(110) Li2O surface in Fm-3m, slab thickness = 4.9 Å; SCAN; computed band gap 3.53 eV; vs observed: bulk Li2O (Fm-3m): band gap 8.0 eV (single crystal)
(010) C54 Al2Ru surface, slab thickness = 8.0 Å; r²SCAN+rVV10; computed band gap 0.00 eV; vs observed: bulk Al2Ru (Fddd): band gap 0.3 eV (polycrystal, 95% dense, Arrhenius fit of resistivity above 500 K)
CdHfF6, (001) film, about 8 Å thick, with Cl for the outermost F; HSE; computed band gap 5.35 eV
Ir3Ni in Pmmm, (110) surface, 6.5 Å film; HSEsol; computed band gap 0.00 eV
(101) Rb2TeCl2Br4 surface in I4/m, slab thickness = 12.2 Å; HSEsol+SOC; computed band gap 2.76 eV
(10-11) Ir3Ti surface in P63/mmc, slab thickness = 9.6 Å; r²SCAN+SOC; computed band gap 0.00 eV
(010) HgCuO2 surface in C2/m, slab thickness = 6.0 Å; r²SCAN; computed band gap 0.29 eV
Zr4HfC4 in I4/m; HSE; computed band gap 0.00 eV
(100) AuSrP surface in I-4m2, slab thickness = 6.4 Å; HSE; computed band gap 0.00 eV
(11-20) Cu2AgNi surface in R-3m, slab thickness = 3.9 Å; HSE; computed band gap 0.00 eV
Al2Ni5Mn in I4/mmm; MGGAC; computed band gap 0.00 eV
(100) Zn3Ni4Mn2 surface in C2/m, slab thickness = 11.2 Å; HSE; computed band gap 0.00 eV
Sr2Li2AsP in Pmc21; B3LYP; computed band gap 2.30 eV
CoPdNi2 in I-4m2, (100) surface, 8.9 Å film; HSE; computed band gap 0.00 eV
(010) LaCaO4 surface in Cm, slab thickness = 8.0 Å; LDA; computed band gap 0.00 eV
(100) In2CuAgS4 surface in I-42m, slab thickness = 5.6 Å; vdW-DF3-opt2; computed band gap 1.21 eV
(10-10) CaSrGe surface in P-62m, slab thickness = 13.9 Å; AM05; computed band gap 0.00 eV
(001) AlPd4 surface in P213, slab thickness = 9.9 Å; HISS; computed band gap 0.00 eV
Al8RhIr2, (001) thin film, ~11 Å thick, indexed on the ordered crystal's axes, outermost Al replaced by Ti; HSEsol; computed band gap 0.00 eV
Rb2IBrF2 in Cmcm; HSE; computed band gap 3.11 eV
PdTa in P4/mmm; HISS; computed band gap 0.00 eV
GaAs in P42/mnm, (100) surface, 6.9 Å film; HSEsol; computed band gap 1.47 eV; vs observed: bulk GaAs (zincblende, F-43m): band gap 1.43 eV
(100) NbSiC2 surface in Pmn21, slab thickness = 9.5 Å; HISS; computed band gap 0.00 eV
cubic MnSrO3; HSE (remark: doubtful); computed band gap 0.47 eV; vs observed: MnSrO3 (4H hexagonal perovskite, P63/mmc): band gap 2.5 eV (film, UV-Vis transmission)